First-principles data

Calculations on Rb2AuBi [Cmcm] with DFT-r2SCAN yield a cell length a of 11.25 Å, a unit cell dimension b of 7.952 Å and a c-axis lattice parameter of 7.114 Å.
With DFT-r2SCAN, we obtain for Nb2CrMn [P4/mmm] a cell length a of 4.340 Å and a c-axis lattice parameter of 3.066 Å.
Calculations on a substitutional Re impurity at the Mg site (ReMg) in B4 magnesium selenide (1 of 36 replaced) with DFT-r2SCAN (remark: doubtful: the run may have ended in a false, metastable or unconverged electronic or spin state) yield a cell length a of 4.223 Å, a c-axis lattice parameter of 6.793 Å, a ⟨d⟩ from the doped site to its 4 NNs of 2.488 Å and a ΔV/V (per-atom volumes) of -0.285 %.
With DFT-r2SCAN, we obtain for Ti₂HfSiO₈ [Cmm2] a cell length a of 6.412 Å, a unit cell dimension b of 6.465 Å and a c-axis lattice parameter of 5.933 Å.
Calculations on a substitutional Br impurity at the Cl site (BrCl) in CsClF₆ [R3̄m] (1 of 4 replaced) with DFT-r2SCAN yield a cell length a of 5.695 Å, a c-axis lattice parameter of 15.18 Å, a ⟨d⟩ from the doped site to its 6 NNs of 1.882 Å and a ΔV/V (per-atom volumes) of 1.203 %.
With DFT-r2SCAN, we obtain for Hg₄MgS₂Se₃ [Imm2] a cell length a of 4.285 Å, a unit cell dimension b of 4.286 Å, a c-axis lattice parameter of 29.97 Å, a ρ of 6.806 g/cm^3, a mean NN distance of 2.595 Å and an average distance from Mg to its 4 nearest neighbors of 2.570 Å.
With DFT-r2SCAN, we obtain for Sn substituting for In (4-fold site) in Sr2Pd2In3 [C2/m] (1 in 12) a cell length a of 11.16 Å, a unit cell dimension b of 4.496 Å, a c-axis lattice parameter of 7.905 Å, a ⟨d⟩ from the doped site to its 4 NNs of 2.756 Å and a ΔV/V (per-atom volumes) of -0.222 %.
With DFT-r2SCAN, we obtain for In5Ga2As2Sb5 [Cm] a cell length a of 7.727 Å, a unit cell dimension b of 4.461 Å and a c-axis lattice parameter of 25.70 Å.
Calculations on a substitutional Ge impurity at the Ga site (GeGa) (site 2 of 2) in Al₅Ga₄Zn [P1̄] (1 of 20 replaced) with DFT-PBEsol yield a cell length a of 2.904 Å, a unit cell dimension b of 2.880 Å, a c-axis lattice parameter of 19.65 Å, a ⟨d⟩ from the doped site to its 12 NNs of 2.883 Å and a ΔV/V (per-atom volumes) of 0.134 %.
With DFT-PBEsol, we obtain for ZnCu₂Sr₂ [C2/m] a cell length a of 7.216 Å, a unit cell dimension b of 9.438 Å, a c-axis lattice parameter of 4.275 Å, a ρ of 5.195 g/cm^3, a mean NN distance of 2.769 Å and an average distance from Cu to its 3 nearest neighbors of 2.496 Å.
With DFT-r2SCAN, we obtain for Pt substituting for Au in LaAuS2 [R-3m] (1 in 7) a cell length a of 4.454 Å, a c-axis lattice parameter of 21.63 Å, a ⟨d⟩ from the doped site to its 2 NNs of 2.206 Å and a ΔV/V (per-atom volumes) of -0.403 %.
With r2SCAN+D3(BJ), we obtain for MoTa₃S₆Se₂ [Imm2] a cell length a of 3.319 Å, a unit cell dimension b of 24.51 Å and a c-axis lattice parameter of 5.758 Å.
Calculations on 1T-titanium(IV) telluride with r2SCAN+D3(BJ) yield a cell length a of 3.787 Å, a c-axis lattice parameter of 6.519 Å, a ρ of 6.215 g/cm^3, a mean NN distance of 2.762 Å and an average distance from Ti to its 6 nearest neighbors of 2.762 Å. Measurements on it find a = 3.76, c = 6.52 Å (CdI2 type) and a density of 6.26 g/cm³ (CdI2 type, X-ray diffraction).
Calculations on Al₅PtCo₄ [P4/mmm] with DFT-PBEsol yield a cell length a of 2.803 Å, a c-axis lattice parameter of 15.11 Å, a ρ of 7.916 g/cm^3, a mean NN distance of 2.471 Å and a closest atom–atom distance of 2.440 Å.
With DFT-PBEsol, we obtain for a slab model of the (001) surface of SnCaBa (~10 Å thick) a cell length a of 5.252 Å, a unit cell dimension b of 8.748 Å, a mean NN distance of 3.251 Å and a distance between the outermost atomic planes of 8.236 Å.
With DFT-r2SCAN, we obtain for a substitutional Pb impurity at the Zr site (PbZr) in barium zirconium oxide [I4/mcm] (1 of 8 replaced) a cell length a of 5.953 Å, a c-axis lattice parameter of 8.437 Å, a ⟨d⟩ from the doped site to its 6 NNs of 2.153 Å and a ΔV/V (per-atom volumes) of 0.542 %.
With DFT-r2SCAN, we obtain for a substitutional Sn impurity at the Al site (SnAl) (site 2 of 4) in Al₆AsSb₅ [Pmm2] (1 of 24 replaced) a cell length a of 4.310 Å, a unit cell dimension b of 13.08 Å, a c-axis lattice parameter of 6.081 Å, a ⟨d⟩ from the doped site to its 4 NNs of 2.857 Å and a ΔV/V (per-atom volumes) of 1.034 %.
With DFT-r2SCAN, we obtain for Sc₅YS₆ [C2/m] a cell length a of 6.452 Å, a unit cell dimension b of 11.17 Å, a c-axis lattice parameter of 6.452 Å, a ρ of 3.835 g/cm^3, a mean NN distance of 2.600 Å and a conventional-cell β of 109.5 deg.
Calculations on a substitutional Sn impurity at the As site (SnAs) (site 1 of 4) in Ga₇BAs₄Sb₄ [P1] (1 of 8 replaced) with DFT-r2SCAN yield a cell length a of 4.091 Å, a unit cell dimension b of 7.107 Å, a c-axis lattice parameter of 14.38 Å, a ⟨d⟩ from the doped site to its 4 NNs of 2.565 Å and a ΔV/V (per-atom volumes) of 1.454 %.
Calculations on K4W2OCl10 [Fmmm] with DFT-r2SCAN yield a cell length a of 9.960 Å, a unit cell dimension b of 9.962 Å and a c-axis lattice parameter of 17.82 Å.
With DFT-r2SCAN, we obtain for a substitutional Li impurity at the Mg site (LiMg) (next to 6 Ga and 6 Mg) in GaMg₂ [P6̄2m] (1 of 24 replaced) a cell length a of 5.436 Å, a c-axis lattice parameter of 4.646 Å, a ⟨d⟩ from the doped site to its 12 NNs of 3.065 Å and a ΔV/V (per-atom volumes) of -0.634 %.
With DFT-HSE06, we obtain for ilmenite-type zinc tin trioxide a cell length a of 5.293 Å, a c-axis lattice parameter of 14.12 Å, a ρ of 6.750 g/cm^3, a mean NN distance of 2.033 Å and a closest atom–atom distance of 2.033 Å. Experimentally, it has a = 5.284, c = 14.091 Å (powder, X-ray diffraction).
With DFT-r2SCAN, we obtain for In₂AgMnSe₄ [I4̄2m] a cell length a of 6.246 Å and a c-axis lattice parameter of 11.66 Å.
With DFT-r2SCAN, we obtain for a substitutional Cl impurity at the Te site (ClTe) in RuLa₃Te [C2/m] (1 of 6 replaced) (remark: doubtful: the cells may differ in a second way, such as a distortion that only some of them made, so their differences needn't come from the stated change) a cell length a of 12.28 Å, a unit cell dimension b of 4.490 Å, a c-axis lattice parameter of 11.78 Å, a ⟨d⟩ from the doped site to its 9 NNs of 3.608 Å and a ΔV/V (per-atom volumes) of 1.609 %.
Calculations on Ga₃Ti₂ [P4/m] with DFT-r2SCAN yield a cell length a of 6.239 Å, a c-axis lattice parameter of 3.978 Å, a ρ of 6.539 g/cm^3, a mean NN distance of 2.634 Å and a closest atom–atom distance of 2.621 Å. When Ga3Ti2 (P4/m) is measured, a = 6.284, c = 4.01 Å (Ga3Ti2 type (tP10), X-ray powder diffraction).
Calculations on Y6SbP2S3 [P-1] with DFT-r2SCAN yield a cell length a of 4.027 Å, a unit cell dimension b of 8.090 Å and a c-axis lattice parameter of 9.003 Å.
Calculations on a substitutional Zr impurity at the Ca site (ZrCa) in brownmillerite C2A (1 of 8 replaced) with DFT-HSE06 yield a cell length a of 14.18 Å, a unit cell dimension b of 5.417 Å, a c-axis lattice parameter of 5.269 Å, a ⟨d⟩ from the doped site to its 7 NNs of 2.389 Å and a ΔV/V (per-atom volumes) of -0.364 %.
With DFT-r2SCAN, we obtain for Mg3Y3PtPd2 [P31m] a cell length a of 7.378 Å and a c-axis lattice parameter of 4.114 Å.
With r2SCAN+D3(BJ), we obtain for a substitutional I impurity at the S site (IS) (site 2 of 4) in GaIn₇Se₄S₄ [P3m1] (1 of 12 replaced) a cell length a of 3.925 Å, a c-axis lattice parameter of 33.36 Å, a ⟨d⟩ from the doped site to its 3 NNs of 2.984 Å and a ΔV/V (per-atom volumes) of 1.650 %.
Calculations on SnCdK₂S₄ [C2] with DFT-HSE06 yield a cell length a of 9.595 Å, a unit cell dimension b of 9.203 Å, a c-axis lattice parameter of 7.147 Å, a ρ of 3.096 g/cm^3, a mean NN distance of 2.607 Å and a conventional-cell β of 131.9 deg. In the lab, SnCdK2S4 (monoclinic) shows a density of 3.209 g/cm³ (calculated from lattice parameters, X-ray).
With DFT-r2SCAN, we obtain for a substitutional Mg impurity at the Pd site (MgPd) in hexagonal palladium monotelluride (1 of 16 replaced) a cell length a of 4.205 Å, a c-axis lattice parameter of 5.741 Å, a ⟨d⟩ from the doped site to its 8 NNs of 2.890 Å and a ΔV/V (per-atom volumes) of 1.175 %.
Calculations on a substitutional P impurity at the O site (PO) (next to 1 Sn) in SnMnSr₄O₈ [P4/mmm] (1 of 16 replaced) with DFT-r2SCAN (remark: not the ground state) yield a cell length a of 3.981 Å, a c-axis lattice parameter of 12.91 Å, an average distance from the dopant site to its nearest neighbor of 2.545 Å and a ΔV/V (per-atom volumes) of 5.261 %.